Calculated properties

Formula; Space group; System; Theory; Remark; Result; expt.
Ca2MnMoO6; R-3m; -; PBE+U; -; E_f -2.56 eV per atom; -
ReTe2; -; 2D sheet; DFT (PBEsol); without LO-TO splitting; highest Γ-point phonon frequency 228 cm-1; -
NbSTe; R3m; -; rev-vdW-DF2; -; average volume per atom 23.2 Å^3/atom; -
tetragonal ZrHfSi2O8; I-4m2; -; DFT (PBEsol); -; average volume per atom 10.8 Å^3/atom; -
monoclinic GeSn2N4; P21/m; [100]–[010] shear strain: +1.8%; DFT (PBEsol); -; wavenumber of the lowest-lying optical phonon at the Brillouin zone centre (negative if imaginary) 61.02 cm-1; -
WTiO4; Cmmm; +0.75% uniaxial strain along [001]; DFT (LDA); -; "unit-cell parameter a 6.558 Å; b 6.774 Å; lattice constant c 2.836 Å; ρ_calc 7.796 g/cm³; average nearest-neighbor distance ⟨dNN⟩ 1.953 Å; shortest W–neighbor distance in the first coordination shell 1.940 Å"; -
orthorhombic Al4Cu3Ag3La2; Amm2; +1.6% uniaxial strain parallel to [010]; DFT (r2SCAN); -; "unit-cell parameter a 8.630 Å; b 5.505 Å; lattice constant c 9.432 Å; ρ_calc 6.671 g/cm³; average nearest-neighbor distance ⟨dNN⟩ 2.705 Å; shortest Ag–neighbor distance in the first coordination shell 2.662 Å"; -
hexagonal AlCrHfC; P63mc; -; DFT (PBE); -; "DOS near EF (about ±0.2 eV) 0.484 states/eV per atom; spin polarization near EF -9.42 %; largest local magnetic moment (spin contribution) 0.992 μB"; -
cubic Fe2Hf; Fd-3m; -; DFT (r2SCAN); doubtful: it includes the strain energy of another functional's geometry; E_f -0.24 eV per atom; -
orthorhombic In2Ca2O5; Ima2; -; DFT (PBE); doubtful; hole effective mass (harmonic mean over directions) 0.914 m_e; -
cubic Sn4Ni4Er3; I-43m; -; DFT (PBE); -; average volume per atom 20.4 Å^3/atom; -
trigonal TiZrAs2; P3m1; ordered, space group P3m1, 32% unlike pairs; DFT (PBEsol); -; E_f -1.09 eV per atom; -
monoclinic GeHfO4; P21/m; +3% uniaxial strain parallel to [100]; DFT (PBEsol); -; "strain-induced change in total energy 1.570 meV/atom; applied uniaxial stress (σ > 0 for tension) 1.353 GPa"; -
BaCu2O2; I41/amd; -; CHGNet 0.3.0 (machine-learned potential); -; average volume per atom 16.9 Å^3/atom; volume = 16.48 Å³/atom (diffraction)
monoclinic Zr2Hf3C4N; Cm; (100) in-plane biaxial strain of -2%; DFT (PBEsol); -; calculated band gap 0.00 eV; -
trigonal Hg4Mg2Se3Te3; P3m1; -; MACE-MPA-0+D3(BJ) (machine-learned potential); -; "GH 11.91 GPa; modulus of elasticity (Hill average) 32.56 GPa; elastic tensor component C11 59.93 GPa; elastic tensor component C12 38.18 GPa; elastic tensor component C13 28.36 GPa; elastic tensor component C33 59.37 GPa"; -